We ran r²SCAN on Al1 C2 Si1 Ti3 V1 in No. 156 and found that its rigidity modulus is 130 GPa and its elastic modulus is 312 GPa. We ran r²SCAN on potassium uranium ruthenium oxide (KURuO6) in No. 216 and found that its atomic volume is 14.3 Å3/atom. When cesium vanadium bromide (CsVBr3) in No. 194 is calculated with PBEsol+DMFT at 600 K, paramagnetic, the largest instantaneous local magnetic moment along one axis from DMFT is 3.05 μ_B and the maximum persistent local magnetic moment along one axis in the paramagnetic state (DMFT) is 3.0 μ_B. We ran optB86b-vdW on antimony selenide bromide in No. 62 and found that its atomic volume is 28.8 Å3/atom. We ran HSE on Na3AgBi2O6 in C2 and found that its atomic volume is 13.9 Å3/atom. We ran r2SCAN+U on magnesium manganese(III) oxide in No. 88 and found that its formation energy per atom is -2.32 eV/atom. When EuAc2O4Cl in P4/mmm is calculated with r2SCAN+rVV10, the formation energy per atom is -3.37 eV/atom. When ZnSO4 in P3121 is calculated with r²SCAN, the B0 is 31 GPa. When Mg3SbBr3 in Pm-3m is calculated with HSE, the calculated bandgap energy is 1.69 eV. We ran HSE on Sc(SO4)Cl in C2/c and found that its calculated bandgap energy is 5.89 eV. Experiment gives BaZr(BO3)2 (R3c) a volume of 13.07 Å³/atom (diffraction). We ran GGA-PBE on barium zirconium borate in No. 148 and found that its atomic volume is 13.5 Å3/atom. We ran r²SCAN on manganese chromium oxide (MnCrO3) in No. 9 (remark: the magnetic order is undecided) and found that its net magnetization is 0.00 Bohr magnetons per atom.